Ge_O in Li2O [Fm-3m] (1 of 16 replaced) was studied in hybrid DFT (HSE06), where its theoretical widest DOS gap near the Fermi level EF equals 2.214 eV, its total magnetic moment per cell equals 2 μB and its maximum spin magnetic moment on a single atom equals 0.715 μB. As measured, undoped Li2O (Fm-3m) has a band gap of 8.0 eV. The (10-11) surface of Ti2PdCu2Zn2 [R-3m] (7.2 Å thick film) was studied in PBEsol+DMFT, where its maximum dynamically screened moment of a d shell in the paramagnetic state equals 0.401 μB, its largest equal-time local magnetic moment of any d shell equals 1.761 μB and its quasi-particle mass in units of the bare band mass equals 1.274. Mg_Ag (site 2 of 3) in Ag5Cu4 [C2/m] (1 of 20 replaced) was studied in BEEF-vdW, where its density of electronic states g(E) within roughly 0.4 eV on either side of the Fermi level equals 0.290 states/eV per atom. Within DFT (PBEsol), a (110) thin film of Rh8Pt (t_film ≈ 11 Å, surface ∥ parent {100}_cubic, outermost Rh → Ir) is found to have a nearest-neighbor distance averaged over all atoms of 2.638 Å, a vertical height h between the lowest and highest atoms of 9.422 Å and a separation between a replacement atom and the closest atom in the rest of the thin film of 2.615 Å. The (11-20) surface of Mg2LaAu4Zn [R-3m] (6.8 Å thick film) was studied in DFT (PBEsol), where its density of electronic states g(E) within roughly 0.2 eV on either side of the Fermi level equals 0.607 states/eV per atom. V_Sn^0 in ordered Sn0.25Ge0.25Si0.5Se2 [C2] (48-site supercell, all Δμ = 0 relative to the elemental phases) was studied in DFT (PBEsol), where its E_form equals 3.55 eV. The (100) surface of MnFeAl [P4/nmm] (7.0 Å thick film) was studied in DFT (PBEsol), where its surface energy per unit area equals 2.70 J m-2. V_Rh^0 (11-fold site) in SrRh6SbAs3 [P-6m2] (33-site supercell, all Δμ = 0 relative to the elemental phases) was studied in hybrid DFT (HSE06) (remark: doubtful: it includes the strain energy of another functional's geometry), where its E_form equals 1.36 eV. Be_Li in LiNbO3-type LiTaO3 (1 of 8 replaced) was studied in DFT (r2SCAN) (remark: doubtful), where its total magnetic moment per cell equals 0.260 μB and its maximum spin magnetic moment on a single atom equals 0.076 μB. Within DFT (PBEsol), Hf_U in USbTe [P4/nmm] (1 of 8 replaced) is found to have a lattice parameter along the a axis of 4.230 Å, a c lattice constant of 8.804 Å, an avg. dopant–NN distance (9 neighbors) of 3.071 Å and a relative change in volume per atom of -1.080 %. Within r²SCAN+D3(BJ), a sheet of SiS [Cmc21] (2 layers) is found to have a theoretical direct band gap of 0.353 eV. Within DFT (LDA), Ge_Sb in RaSb2O6 [P-31m] (1 of 12 replaced) is found to have a total magnetic moment per cell of 1.003 μB and a maximum spin magnetic moment on a single atom of 0.110 μB. The (10-11) surface of Co5Te6 [R-3] (10.8 Å film) was studied in DFT (LDA), where its density of electronic states g(E) within roughly 0.2 eV on either side of the Fermi level equals 0.912 states/eV per atom. Within SevenNet-l3i5 (machine-learned potential), Nb6FeRu [Pm-3] is found to have an atomic volume of 17.0 A^3/atom. Within hybrid DFT (HSE06), the (100) surface of Zn5S4Se [I-4m2] (5.7 Å film) is found to have a conduction band minimum below the vacuum level of 3.21 eV. Within optB88-vdW, the (110) surface of Sc4PdGa3 [P4/mmm] (11.7 Å thick film) is found to have a density of electronic states g(E) within roughly 0.2 eV on either side of the Fermi level of 0.758 states/eV per atom.